DFT results

| formula | symmetry | system | theory | remark | highest Γ-point phonon frequency [1/cm] | experiment |
|---|---|---|---|---|---|---|
| Hg1 S1 | P6₃mc, hexagonal | - | Stillinger-Weber (force field) | without LO-TO splitting | 349 | Hg1 S1 (P3121): highest zone-centre phonon 342 cm⁻¹ (Raman and infrared spectroscopy) |
| Cd3BiBr2Cl | Pm | - | PET-OMAD-S (machine-learned potential) | without LO-TO splitting | 251 | - |
| C4 Hf1 Si3 | Amm2, orthorhombic | constrained to the TiSi₃C₄ lattice | PET-OMAD-S (machine-learned potential) | without LO-TO splitting | 879 | - |
| Na2CuAs | Cmcm | - | r²SCAN | without LO-TO splitting | 296 | - |
| Au1 Hf4 Ir1 | P4/mmm, tetragonal | +3% axial strain in the [001] direction | HSE | without LO-TO splitting | 181 | - |
| Ag1 In1 Se2 | R3̄m, rhombohedral | +1.5% biaxial strain parallel to (112̄0), zero out-of-plane strain | MACE-MPA-0 (machine-learned potential) | without LO-TO splitting | 135 | unstrained Ag1 In1 Se2 (I-42d): highest zone-centre phonon 219 cm⁻¹ (single crystal, polarised far-infrared reflectivity at room temperature) |
| C4 Si2 V1 W1 | P3m1, trigonal | constrained to the HfWSi₂C₄ lattice | PET-OMAD-S (machine-learned potential) | without LO-TO splitting | 707 | - |
| Ca2 N3 Ta1 | C2/c, monoclinic | - | GGA-PBEsol | without LO-TO splitting | 763 | - |